At the r2SCAN+rVV10 level, SnTl4S3 in Cm, No. 8 shows an elastic shear modulus of 4.6 GPa and a Young's modulus (Y) of 12.8 GPa.
At the r2SCAN level, GaCo2Mg in Fm-3m, No. 225 shows an elastic shear modulus of 78 GPa and a Young's modulus (Y) of 185 GPa.
According to r2SCAN, PdNi4Co4 in I4/mmm, No. 139 has an elastic shear modulus of 95 GPa and a Young's modulus (Y) of 249 GPa.
According to PBEsol, ZnPd5CoS2 in I-4m2, No. 119 has an elastic shear modulus of 46 GPa and a Young's modulus (Y) of 127 GPa.
At the r2SCAN level, ZnAu in P31m, No. 157 shows an elastic shear modulus of 36 GPa and a Young's modulus (Y) of 98 GPa.
At the r2SCAN level, VScGe in I4/mmm, No. 139 shows an elastic shear modulus of 59 GPa and a Young's modulus (Y) of 148 GPa.
According to r2SCAN, Ta2NbO8 in C2 has an elastic shear modulus of 67 GPa and a Young's modulus (Y) of 179 GPa.
At the r2SCAN level, IrCd3O6 in R-3, No. 148 shows an elastic shear modulus of 36 GPa and a Young's modulus (Y) of 99 GPa.
At the PBEsol level, ThCr2Si2-type Fe2BaAs2 shows an elastic shear modulus of 43 GPa and a Young's modulus (Y) of 109 GPa.
At the r2SCAN level, Fe6MoTi2 in P3m1, No. 156 shows an elastic shear modulus of 96 GPa and a Young's modulus (Y) of 240 GPa.
At the PBEsol level, Cr2AlC MAX phase in P63/mmc shows an elastic shear modulus of 147 GPa and a Young's modulus (Y) of 355 GPa. In experiments on it, the shear modulus is 105 GPa (polycrystal, ultrasonic speeds of sound) and the Young's modulus is 278 GPa (polycrystal, 298 K, hot-pressed at 1400 C for 1 h).
According to r2SCAN, Heusler SnCo2Sc has an elastic shear modulus of 88 GPa and a Young's modulus (Y) of 213 GPa.
According to r2SCAN, Co3Si in Fm-3m has an elastic shear modulus of 103 GPa and a Young's modulus (Y) of 267 GPa.
At the r2SCAN level, V5S8 in C2/m, No. 12 shows an elastic shear modulus of 51 GPa and a Young's modulus (Y) of 124 GPa.
At the r2SCAN level, Ga7Ni12GeAs4 in P1, No. 1 shows an elastic shear modulus of 59 GPa and a Young's modulus (Y) of 156 GPa.
At the r2SCAN level, WBC in Pnma, No. 62 shows an elastic shear modulus of 198.6 GPa and a Young's modulus (Y) of 486 GPa.
According to r2SCAN, PBrO4 in I-4 has an elastic shear modulus of 35 GPa and a Young's modulus (Y) of 87 GPa.
At the r2SCAN level, GaThSi in P-4m2, No. 115 shows an elastic shear modulus of 48 GPa and a Young's modulus (Y) of 125 GPa.
According to r2SCAN, AlFe2Li in I4/mmm, No. 139 has an elastic shear modulus of 40 GPa and a Young's modulus (Y) of 106 GPa.
According to r2SCAN, CaB2O4 in P2_1, No. 4 has an elastic shear modulus of 111 GPa and a Young's modulus (Y) of 274 GPa.
At the r2SCAN level, GaCr in R-3m, No. 166 shows an elastic shear modulus of 58 GPa and a Young's modulus (Y) of 141 GPa.
According to r2SCAN+rVV10, CuNi3Ge4 in Pm, No. 6 has an elastic shear modulus of 40 GPa and a Young's modulus (Y) of 107 GPa.
At the r2SCAN level, Mn2Ir in P4/mmm shows an elastic shear modulus of 106 GPa and a Young's modulus (Y) of 254 GPa.
At the r2SCAN+U+rVV10 level, NiOHF in R3m, No. 160 shows an elastic shear modulus of 21 GPa and a Young's modulus (Y) of 58 GPa.
At the r2SCAN level, cubic K2CsSb shows an elastic shear modulus of 10 GPa and a Young's modulus (Y) of 24 GPa.
According to r2SCAN+U, Co2LiO4 in C2/c, No. 15 has an elastic shear modulus of 81 GPa and a Young's modulus (Y) of 209 GPa.
At the r2SCAN level, IrReTi2 in P4/mmm, No. 123 shows an elastic shear modulus of 125 GPa and a Young's modulus (Y) of 321 GPa.
According to r2SCAN, CaSeO4 in Pbcn, No. 60 has an elastic shear modulus of 28 GPa and a Young's modulus (Y) of 78 GPa.
At the r2SCAN+rVV10 level, chalcopyrite MgGeP2 shows an elastic shear modulus of 34 GPa and a Young's modulus (Y) of 89 GPa.
According to r2SCAN, ZrSc2BaO6 in C2/m, No. 12 has an elastic shear modulus of 46 GPa and a Young's modulus (Y) of 118 GPa.
At the r2SCAN+rVV10 level, Ca4GeSi4O14·5H2O in P1, No. 1 shows an elastic shear modulus of 53 GPa and a Young's modulus (Y) of 132 GPa.
According to r2SCAN+U, MoNb2O6 in P2/c, No. 13 has an elastic shear modulus of 90 GPa and a Young's modulus (Y) of 232 GPa.